- orthorhombic CuHgSBr in Pmma: r2SCAN+rVV10 average volume per atom 23 A^3/atom [lab value: volume 23.77 Å³/atom (diffraction)]
- L12 LuGa3: r2SCAN meta-GGA C_abs/V of a small sphere in water (400–700 nm) 9.0 μm²/μm³, C_abs/V of a small sphere in water (700–1350 nm) 3.6 μm²/μm³
- rhombohedral Rb3K3MgCl8 in R-3m: r2SCAN+rVV10 shifted to the HSE06 gap direct absorption edge (α = 1 μm⁻¹) 6.16 eV, computed optical absorption onset relative to E_g 0.07 eV, direct absorption edge (α = 10 μm⁻¹) 7.61 eV, α_direct at λ = 589 nm 0.00 per μm, ideal solar cell efficiency η (thickness L = 0.5 μm, direct absorption) 0.0 %
- tetragonal Pd3CuAl2 in P4/mmm: r2SCAN meta-GGA average volume per atom 14 A^3/atom
- hexagonal Zr6VTe2 in P-62m: r2SCAN meta-GGA average Zr Bader charge 0.79 e, average V Bader charge -1.38 e, average Te Bader charge -1.68 e
- tetragonal Sr2CaPd3As4 in P-4m2: r2SCAN meta-GGA V_zz(Sr) 2.32 ×10²¹ V/m², EFG asymmetry (Sr) 0.03, Sr quadrupolar coupling constant C_Q (absolute value) 17.1 MHz, highest pure quadrupole resonance frequency of strontium 2.85 MHz, V_zz(Ca) 0.18 ×10²¹ V/m², EFG asymmetry (Ca) 0.00
- orthorhombic Ag2PbGeS4 in Ama2: r2SCAN meta-GGA energy above the hull (EAH) 0.0 meV/atom, crystal binding energy relative to isolated atoms 3.44 eV per atom, density 5.68 g/cm3, formation energy per atom including spin-orbit coupling -0.372 eV per atom [lab value: Ag2PbGeS4 (phase not stated): formation enthalpy -303.6 kJ/mol (298 K, saturated solid solution based on the compound, extrapolated from 240-290 C, EMF)]
- monoclinic BaGaUO5 in C2/c: r2SCAN+U ⟨V_Bader⟩(Ba) 24.9 Å^3, ⟨V_Bader⟩(Ga) 9.5 Å^3, ⟨V_Bader⟩(U) 15.4 Å^3, ⟨V_Bader⟩(O) 16.2 Å^3